Simulation summary

At the revTPSS level, CeCu2Si2 in I4/mmm shows a bulk modulus B_0 of 132 GPa. In experiments on it, the bulk modulus is 120 GPa.
According to HSE06+D3, ZnGd2BaO5 in Pnma, #62 has a theoretical direct gap E_g^dir of 4.60 eV.
According to PBE0, scheelite ZrGeO4 has a ΔH_f of -2.68 eV per atom.
At the r²SCAN+D4 level, ZnGdCsTe3 in Cmcm, #63 shows an atomic volume of 36.6 Å³ per atom. Experimentally, it has a volume of 35.98 Å³/atom (153 K, diffraction).
According to vdW-DF-cx, hashemite (CrBaO4) has a lattice parameter a of 9.050 Å, a length of lattice vector b of 5.496 Å and a unit cell dimension c of 7.285 Å. In the lab, it shows a = 9.103, b = 5.526, c = 7.337 Å (diffraction, on the paper's own axes).
According to vdW-DF2, YbB6 in Pm-3m, #221 has a magnetic moment per atom of 0.00 Bohr magnetons per atom.
At the r²SCAN level, scheelite-type MoBaO4 (remark: the highest of several in any direction) shows a zone-centre longitudinal optic mode frequency of 912 cm-1.
At the HSEsol level, sulvanite Cu3NbSe4 in P-43m shows a theoretical E_gap of 2.21 eV. Measurements on Cu3NbSe4 (P-43m) find a band gap of 2.14 eV (powder, optical absorption).